Formula & Symmetry & Case & experiment & Theory & Remark & Result \\
\hline
WRuNi2 & I-4m2 & - & - & HISS & without LO-TO splitting & highest phonon wavenumber at q = 0 (without LO–TO splitting) 263 cm-1 \\
GeH (germanium monohydride) & #166 & - & - & AK13 & - & theoretical E$_{g}$ 1.67 eV \\
Mo$_{2}$TiSiC$_{4}$ & #156 & - & - & DFT-r2SCAN & - & frequency of the lowest Γ-point optical mode (negative values denote imaginary frequencies) 114.2 cm-1 \\
Ti$_{2}$Ta$_{2}$GeSi & #99 & - & - & SOGGA & - & elastic stiffness c33 367.3 GPa; elastic stiffness c44 90.45 GPa; Voigt-Reuss-Hill Poisson ratio ν$_{VRH}$ 0.309 \\
In$_{2}$Ag$_{2}$SeS$_{3}$ & #5 & +1% biaxial strain in the (001) plane & - & GW (G0W0@PBE) & - & theoretical E$_{g}$ 0.99 eV \\
SnCaC$_{4}$N$_{4}$S$_{4}$ & #5 & - & - & SCAN & - & theoretical minimum direct band gap 3.198 eV \\
Zr2Fe2Al & Immm & +1.5% uniaxial strain along [100] & - & DFT-HSE06 & - & frequency of the lowest Γ-point optical mode (negative values denote imaginary frequencies) 144.3 cm-1 \\
HgMg$_{3}$Se$_{4}$ & #65 & - & - & TPSSh & - & theoretical E$_{g}$ 0.47 eV \\
TaTiGe2Si2 & C2 & - & - & DFT-HSE06 & - & theoretical E$_{g}$ 0.00 eV \\
K$_2$ZnGeO$_4$ & I$\bar{4}$, tetragonal & - & - & SevenNet-l3i5 (machine-learned potential) & - & formation energy from the elements -1.71 eV per atom \\
C$_{5}$As$_{4}$ & #161 & - & - & rVV10 & - & formation energy from the elements 1.26 eV per atom \\
IrNbSi & #216 & on the lattice of NbIrGe & - & PET-MAD-S 1.6 (machine-learned potential) & - & frequency of the lowest Γ-point optical mode (negative values denote imaginary frequencies) 206.7 cm-1 \\
HfRb$_{2}$IBr$_{5}$ & #107 & +0.75% shear strain between [110] and [001] & - & r2SCAN0 & - & theoretical E$_{g}$ 4.73 eV \\
AsPS3 & Pc & - & - & rVV10 & - & m$_{h}$* (harmonic average over directions) 1.529 m_0; G$_{VRH}$ 12.12 GPa; Young's modulus (Voigt–Reuss–Hill average) 30.55 GPa; maximum zone-centre vibrational frequency of the computational cell 442.1 cm-1; enthalpy of mixing ΔH$_{mix}$ from the P21/c end members As$_{2}$S$_{3}$ and P$_{2}$S$_{3}$ -2.072 meV atom⁻¹; Voigt-Reuss-Hill Poisson ratio ν$_{VRH}$ 0.261 \\
Ca2CdSi & Fm-3m & - & - & TM & - & volume 24.3 Å^3/atom \\
Al$_{2}$GaNP$_{2}$ & #44 & - & - & vdW-DF2 & without LO-TO splitting & highest phonon wavenumber at q = 0 (without LO–TO splitting) 663 cm-1 \\
Rh4Sn3Pb5 & P-43m & -1.2% uniaxial strain along [110] & - & DFT-r2SCAN & without LO-TO splitting & highest phonon wavenumber at q = 0 (without LO–TO splitting) 154 cm-1 \\
HgMgS$_{2}$ & #166 & - & - & DFT-PBEsol & - & volume 23.9 Å^3/atom \\
Mg$_{4}$SrSO$_{4}$ & #12 & - & - & DFT (LDA) & doubtful: it includes the strain energy of another functional's geometry & formation energy from the elements -2.62 eV per atom \\
PdMo$_{4}$ & #69 & - & - & HSE03 & - & volume 15.2 Å^3/atom \\
Zn$_{4}$BeS$_{4}$Te & #160 & -2.4% uniaxial strain along [11-20] & - & PET-MAD-S 1.6 (machine-learned potential) & - & volume 20.0 Å^3/atom \\
Al$_{2}$InN$_{3}$ & #156 & -1% uniaxial strain along [0001] & - & r2SCAN-L & - & theoretical minimum direct band gap 1.409 eV \\
LaHfNi2 & Amm2 & - & - & DFT-PBEsol & - & Voigt-Reuss-Hill Poisson ratio ν$_{VRH}$ 0.352; v$_{L}$ (polycrystal) 3.644 km/s; speed of sound (shear waves, polycrystal) 1.739 km/s; θ$_{D}$ from the mean sound velocity 220.6 K \\
In$_{4}$Ni & #221 & - & - & SOGGA & - & formation energy from the elements 0.02 eV per atom \\
CaRbCsCl$_{4}$ & #107 & -1.2% biaxial strain in the (001) plane & - & DFT-r2SCAN & - & frequency of the lowest Γ-point optical mode (negative values denote imaginary frequencies) 32.54 cm-1; ⟨ε$_{∞}$⟩ 2.439; static refractive index n(0) averaged over directions 1.562; birefringence Δn (n$_{e}$ − n$_{o}$) -0.002 \\
PtRh$_{2}$Ti$_{3}$ & #123 & - & - & DFT-PBEsol & - & in-plane ρλ product 7.476 10⁻¹⁶ Ω m²; (ρλ)_c 6.917 10⁻¹⁶ Ω m²; Voigt-Reuss-Hill Poisson ratio ν$_{VRH}$ 0.367; v$_{L}$ (polycrystal) 5.324 km/s; speed of sound (shear waves, polycrystal) 2.438 km/s; θ$_{D}$ from the mean sound velocity 334.4 K \\
SnAg$_{5}$ & #155 & - & - & vdW-DF3-opt2 & - & volume 18.0 Å^3/atom \\
ZnFr$_{2}$H$_{4}$ & #139 & - & - & r2SCAN+SOC & - & volume 19.5 Å^3/atom \\
silicon-III & - & +3% uniaxial strain along [001], other dimensions held & unstrained Si (Fd-3m): highest zone-centre phonon = 520 cm⁻¹ (Raman scattering) & DFT-PBEsol & doubtful: differences from other cells or methods may come from unequal k-meshes, smearings or other settings; without LO-TO splitting & highest phonon wavenumber at q = 0 (without LO–TO splitting) 442 cm-1 \\
AlGa$_{2}$B$_{2}$As$_{5}$ & #160 & - & - & PET-OMat-S (machine-learned potential) & - & volume 19.6 Å^3/atom \\
Mg4TeO7 & R3 & - & - & DFT-r2SCAN & doubtful & m$_{h}$* (harmonic average over directions) 2.674 m_0 \\
LaBr$_{2}$ (lanthanum dibromide) & #160 & -1.2% biaxial strain in the (0001) plane & unstrained LaBr2 (P63/mmc): volume = 33.71 Å³/atom (diffraction) & r2SCAN+D4 & - & volume 33.6 Å^3/atom \\